{"compound": "Mo2SSe3", "space_group": "P3m1, trigonal", "system": "+3% biaxial strain in the (0001) plane", "method": "LDA", "volume [Å3/atom]": 19.6}
{"compound": "Sn2Si4C3Ge3", "space_group": "P3m1", "method": "rev-vdW-DF2", "volume [Å3/atom]": 17.2}
{"compound": "OsTcO6", "space_group": "P4/mmm, tetragonal", "system": "at 8 GPa", "method": "PBEsol", "volume [Å3/atom]": 12.5}
{"compound": "SnSi3C2Ge2", "space_group": "Cm, monoclinic", "system": "+1% uniaxial strain along [001]", "method": "GFN1-xTB (tight binding)", "volume [Å3/atom]": 17.1}
{"compound": "SnGe2", "space_group": "C2/m, monoclinic", "system": "+2% biaxial strain in the (001) plane", "method": "PBE+D3", "volume [Å3/atom]": 28.6}
{"compound": "wurtzite-derived MgGeN2", "system": "-0.75% biaxial strain in the (001) plane", "method": "PET-OMAD-S (machine-learned potential)", "volume [Å3/atom]": 11.7}
{"compound": "TiRuWN3", "space_group": "Pm", "method": "PBEsol", "volume [Å3/atom]": 9.9}
{"compound": "alpha-cristobalite SiO2", "method": "AM05", "volume [Å3/atom]": 15.6, "measured": "volume = 14.36 Å³/atom (301 K, diffraction)"}